monoclinic CsSc₁₀Hf₄S₂₄ (P2/m, No. 10)
functional: r²SCAN+rVV10
ΔEf: -2.0 eV atom⁻¹

orthorhombic Ba₃ScBi₃ (Cmce, No. 64), H interstitial
functional: r²SCAN+rVV10, against HSE06's band edges
deepest defect level measured from the nearest band edge: 0.34 eV
donor CTL below the CB minimum: 0.90 eV
defect acceptor level above the valence band edge: 0.34 eV
H⁺ interstitial formation energy at the valence band edge: 0.87 eV

rhombohedral Sm₃AsS₃ (R3c, No. 161)
functional: HSE06 hybrid DFT
remark: 4f levels left out
calculated band gap: 1.3 eV

tetragonal Sr₂MgSe₂F₂ (I4/mmm, No. 139), (110)-oriented surface
functional: r2SCAN meta-GGA
remark: may be polar
specific surface energy: 0.8 J m⁻²

Rb2Sb4O11 (C2/m), (001) surface, on: anion
functional: r2SCAN meta-GGA
energy of adsorption Ead of H bound to an anion: -1.40 eV

tetragonal tristrontium silicate (Sr₃SiO₅) (P4/ncc, No. 130)
functional: r2SCAN meta-GGA
net spin moment: 0.0 Bohr magnetons per atom

monoclinic Cd₂CoTeO₆ (P2₁/c, No. 14)
functional: r2SCAN meta-GGA
largest atomic magnetic moment: 2.56 μ_B
magnetic polarization J: 0.00 T
E(lowest non-FM order) − E(FM): -4 meV per magnetic atom

tetragonal Ta₃Ir₂PtAl₂Sb (I4̄m2, No. 119)
functional: r2SCAN meta-GGA
volume: 19 Å³ per atom

Li18Hf8TiN18 (P-3m1)
functional: r²SCANh
ΔEf: -1.4 eV atom⁻¹

monoclinic PbCd₃Si₂O₉ (P2₁/c, No. 14)
functional: r2SCAN meta-GGA
bulk modulus B: 120 GPa

triclinic NaAgP₆O₁₆ (P1, No. 1)
functional: r²SCAN+rVV10
density: 3.17 g/cc
decomposition energy (negative if stable): 14 meV per atom
cohesive energy (E_coh): 5.06 eV atom⁻¹

triclinic NaCoTiO₄ (P1̄, No. 2), (011̄)-oriented surface, no spin
functional: r2SCAN meta-GGA
specific surface energy: 1.1 J m⁻²

tetragonal K₂SbH (I4mm, No. 107)
functional: r²SCAN+rVV10
volume: 36 Å³ per atom

Cs12O3Te2 (R-3m)
functional: r²SCAN+rVV10
density: 3.68 g/cc
decomposition energy (negative if stable): 28 meV per atom
cohesive energy (E_coh): 2.44 eV atom⁻¹
D(EF): 0.13 per eV per atom

Hg3Ti5Br4Cl6 (Cm)
functional: HSE06 hybrid DFT
calculated band gap: 1.1 eV

cubic Co₂MnGe (Fm3̄m, No. 225)
functional: r2SCAN meta-GGA
largest atomic magnetic moment: 3.17 μ_B
magnetic polarization J: 1.27 T
magnitude of the spin polarization at the Fermi level: 81 %
E(lowest non-FM order) − E(FM): 149 meV per magnetic atom
experiment: ordered moment = 3.25 μB (for Mn, XMCD), saturation magnetisation = 1.259 T (L21)

cubic TiPd₆Ge (Fm3̄m, No. 225)
functional: r2SCAN meta-GGA
density: 10.67 g/cc
decomposition energy (negative if stable): 83 meV per atom
cohesive energy (E_coh): 4.61 eV atom⁻¹
D(EF): 0.19 per eV per atom

orthorhombic NaBiSiO₅ (Pna2₁, No. 33)
functional: r2SCAN meta-GGA
net spin moment: 0.0 Bohr magnetons per atom

monoclinic Li₁₂Mg₃Hf₂Zr₇N₁₈ (Cm, No. 8), (001)-oriented surface
functional: r2SCAN meta-GGA
remark: may be polar
specific surface energy: 1.0 J m⁻²

SrCa2Al6C6 (P-3m1)
functional: r2SCAN meta-GGA
bulk modulus B: 129 GPa

tetragonal ZnBeSnSiN₄ (I4̄, No. 82), (112)-oriented surface
functional: r2SCAN meta-GGA
remark: may be polar
specific surface energy: 2.5 J m⁻²

trigonal AlSi₂₃C₂₃N (P3m1, No. 156)
functional: r2SCAN meta-GGA
net spin moment: 0.0 Bohr magnetons per atom

monoclinic Ni₄₅IrTe₃₂ (Pm, No. 6), (001)-oriented surface, slab: large
functional: r2SCAN meta-GGA
r²SCAN ΔE_ads(H): -0.46 eV
r²SCAN ΔE_ads(S): 0.47 eV
r2SCAN adsorption energy of H relative to that of S: -0.93 eV

monoclinic Cu₇Au₅ (C2/m, No. 12), (401̄)-oriented surface
functional: r2SCAN meta-GGA
work function: 5.0 eV

Rh2SbTe3 (Pc)
functional: r2SCAN meta-GGA
calculated band gap: 0.0 eV

RhAl (Pnma), (102) surface
functional: r2SCAN meta-GGA
work function: 4.4 eV

tetragonal LaRuPtSi₂ (P4/nmm, No. 129), (103)-oriented surface
functional: r2SCAN meta-GGA
specific surface energy: 1.5 J m⁻²

tetragonal Ti₂GaAl (P4/mmm, No. 123)
functional: r2SCAN meta-GGA
elastic shear modulus: 80 GPa
modulus of elasticity in tension: 198 GPa

tetragonal TiPd₈ (I4/mmm, No. 139)
functional: r2SCAN meta-GGA
net spin moment: 0.0 Bohr magnetons per atom

orthorhombic LiMg₂InTe₄ (Pmn2₁, No. 31)
functional: r²SCAN+rVV10
ΔEf: -0.9 eV atom⁻¹

tetragonal MgZn₂BeTe₄ (I4̄2m, No. 121)
functional: HSE06 hybrid DFT
calculated minimum vertical gap between the valence and conduction bands: 2.74 eV

tetragonal La₂NdAlBr₃ (P4/mmm, No. 123)
functional: r²SCAN+rVV10
bulk modulus B: 47 GPa